| compound | symmetry | case | method | remark | result | measured |
|---|---|---|---|---|---|---|
| GdIBr | P-3m1, No. 164 | - | r²SCAN+rVV10 | - | largest local moment 7.35 μB; magnetization 0.00 T; magnetic energy difference ΔE = E_other − E_FM (lowest-energy other order) -2 meV per magnetic atom | - |
| ZrOCl2 | P63/mmc, No. 194 | - | r²SCAN+rVV10 | - | formation energy -2.69 eV atom⁻¹ | ZrOCl2 (phase not stated): formation enthalpy = -1083 kJ/mol |
| Al2TlKO4 | P21, No. 4 | - | r2SCAN | - | formation energy -2.57 eV atom⁻¹ | - |
| Tl3TaSe4 | I-43m | - | HSE06 with spin-orbit coupling | - | difference between the direct and fundamental band gaps (HSE06+SOC) 0.11 eV; HSE06 energy gap without minus with spin-orbit interaction 0.43 eV | - |
| MnAgF3 | Cmcm, No. 63 | gap: HSE06, wavelength: 589, thickness: 500 | r²SCAN+U with independent particles and HSE06's gap, at long wavelengths | - | zero-frequency IPA refractive index n(0) 1.66; IPA birefringence Δn(0) in the static limit 0.034 | - |
| CuBaSb | P63/mmc, No. 194 | - | HSE06 | - | calculated band gap 0.17 eV | - |
| half-Heusler TbNiSb | F-43m | - | r2SCAN | - | formation energy -1.01 eV atom⁻¹ | - |
| Na3SbTe4 | P-43m | - | r²SCAN+rVV10 | - | cell volume per atom 53.6 A^3/atom | - |
| ReCrAg2O6 | R-3, No. 148 | - | r²SCAN+U | - | cell volume per atom 11.1 A^3/atom | - |
| RuCrSr2O6 | P63mc, No. 186 | - | r2SCAN | - | total magnetic moment per atom 0.00 Bohr magnetons per atom | - |
| TiN | P63/mmc, No. 194 | - | PBE | - | total magnetic moment per atom 0.00 Bohr magnetons per atom | - |
| ordered Rb0.5Li0.5SbO3 | P-31m, No. 162 | - | r²SCAN+rVV10 | - | B_0 60 GPa | - |
| KFe(CN)2 | Cm | - | r2SCAN | the magnetic order is undecided | total magnetic moment per atom 0.50 Bohr magnetons per atom | - |
| Fe2GeO5 | I41/amd, No. 141 | - | a learned potential, which relaxed it where DFT didn't | - | MLIP equilibrium volume V_0 11.80 A^3/atom; formation energy from geometry optimization with a machine learning interatomic potential alone -1.770 eV atom⁻¹; MLIP hull distance at the MLIP-optimized geometry 78 meV per atom | - |
| Al3Rb2Cs2F13 | P4/mmm, No. 123 | - | r2SCAN | - | cell volume per atom 15.3 A^3/atom | - |
| GdS2 | P21/c, No. 14 | - | r2SCAN | - | total magnetic moment per atom 0.00 Bohr magnetons per atom | - |
| Mn3AgRbSe4 | P2, No. 3 | - | r²SCAN+rVV10 | - | largest local moment 4.21 μB; magnetization 0.23 T; magnetic energy difference ΔE = E_other − E_FM (lowest-energy other order) -306 meV per magnetic atom | - |
| Cs3NiCl5 | C2/m | - | r²SCAN+U | - | cell volume per atom 34.3 A^3/atom | - |
| FeCu2GeS4 | P-4m2, No. 115 | - | r2SCAN | - | largest local moment 3.39 μB; magnetization 0.00 T; Fermi-level spin polarization magnitude 0.0 %; magnetic energy difference ΔE = E_other − E_FM (lowest-energy other order) -270 meV per magnetic atom | FeCu2GeS4 (I-42m): ordered moment = 3.5 μB (for Fe, 4.2 K, powder neutron diffraction) |
| Cu2BH3S4 | Cm, No. 8 | - | HSEsol | - | formation energy -0.34 eV atom⁻¹ | - |
| Co2Lu3LiC3 | Cccm, No. 66 | - | r2SCAN | - | total magnetic moment per atom 0.00 Bohr magnetons per atom | - |
| CuPr2TlO6 | P21/c, No. 14 | - | r2SCAN | - | formation energy -2.12 eV atom⁻¹ | - |
| Ti2Ga3 | P4/m | - | r2SCAN | - | B_0 119 GPa | - |
| Fe3VO6 | R3 | - | r2SCAN | - | largest local moment 3.71 μB; magnetization 0.35 T; magnetic energy difference ΔE = E_other − E_FM (lowest-energy other order) -116 meV per magnetic atom | - |
| HgCs2Cl4 | Ama2, No. 40 | - | r2SCAN | - | ρ_calc 3.76 g/cm3; energy relative to the most stable decomposition products 27 meV per atom; atomization energy per atom 2.66 eV atom⁻¹ | - |
| BeRb2O2 | Ibam, No. 72 | - | HSE06 | - | calculated band gap 3.68 eV | - |
| V2CsHS2 | P4/mmm, No. 123 | - | r²SCAN+rVV10 | - | ρ_calc 4.39 g/cm3 | - |
| VMnNaO4 | Cmcm, No. 63 | - | r2SCAN | - | cell volume per atom 12.3 A^3/atom | VMnNaO4 (Pnma): volume = 12.49 Å³/atom (293 K, diffraction) |
| Eu3GeS4Br2 | R3, No. 146 | - | r²SCAN+rVV10 | - | formation energy -1.70 eV atom⁻¹ | - |
| W2LaNaO8 | I4/m, No. 87 | - | HSE06 | - | calculated minimum direct energy gap 4.82 eV | W2LaNaO8 (I41/a): optical gap = 4.07 eV (powder, UV absorption spectroscopy) |
| CrCuCs2Cl6 | Fm-3m, No. 225 | - | r²SCAN+U | - | largest local moment 2.97 μB; magnetization 0.00 T; magnetic energy difference ΔE = E_other − E_FM (lowest-energy other order) -7 meV per magnetic atom | - |
| Ga2BO3F3 | R32, No. 155 | - | r2SCAN | - | formation energy -2.59 eV atom⁻¹ | - |